First-principles data

crystal	symmetry	case	functional	remark	computed Eg [eV]	measured
GaAsSSe3	No. 1	using the GaPSSe3 cell parameters	PBEsol	-	0.49	-
Mo2IrSi3	P4/mmm	-	HSE03	-	0.00	-
VWAgPt	Pmmm	-	HSE06	-	0.00	-
Ca3Zn3S5Se	P3m1	-	B1WC	-	2.63	-
BaSr3N4Cl2	P1	-	HSE06	doubtful: a missing or small moment may come from starting with too little spin, or none	0.00	-
Au5InGe	No. 123	-	LDA	-	0.00	-
La3AuAl3Si2	No. 189	-	LAK	-	0.00	-
Mg3ZnTe4	No. 215	-	LDA (VWN)	-	1.68	-
Sc3Ru2Ni	No. 65	-	HSE06	-	0.00	-
Sc3AlO	No. 47	using the Sc3InO cell parameters	r²SCAN-L	-	0.00	-
Cs2SrCdCl6	No. 225	+1.6% (110) biaxial strain, out-of-plane dimension fixed	HSE06	-	5.38	-
GaB3N4	P-43m	-	LDA	-	3.64	-
Ti3Te	Pm-3m	-	HSE06	-	0.00	-
ZnPt2In	No. 25	using the MgPt2In cell parameters	r2SCAN	-	0.00	-
GaAl2Sb3	P3m1	at 8 GPa	GLLB-SC	-	1.53	-
Ag4Zn2Si2Se3S5	No. 1	+3% [100] uniaxial strain	GW (G0W0@r²SCAN)	-	2.44	-
La6AsP3Se2	No. 5	(100)-plane biaxial strain: +2.4%	r²SCAN+SOC	-	0.00	-
hcp Ag	P63/mmc	-2% biaxial strain in the (11-20) plane	HSE06	-	0.00	unstrained Ag (Fm-3m): band gap = 0 eV (a metal, no gap)
Si3C2Ge	I-4m2	+3% biaxial strain in the (100) plane	HSE06	-	0.00	-
MnFeB2	Amm2	+4.5% biaxial strain in the (001) plane, other dimensions held	PBEsol+DMFT	-	0.00	-
Cd3SSe2	No. 8	-	PBEsol	-	0.54	-
Ta2O5	No. 59	+1.6% (100) biaxial strain, out-of-plane dimension fixed	HSE06	-	4.00	unstrained Ta2O5 (phase not stated): band gap = 3.9 eV
MgZn3S4	No. 215	-4.5% (001) biaxial strain, out-of-plane dimension fixed	GW (G0W0@r²SCAN)	-	4.26	Zn0.75Mg0.25S (alloy, P63mc): band gap = 3.95 eV (film, 300 K, optical transmission)
La3SnO	No. 221	-	BLYP	-	0.00	-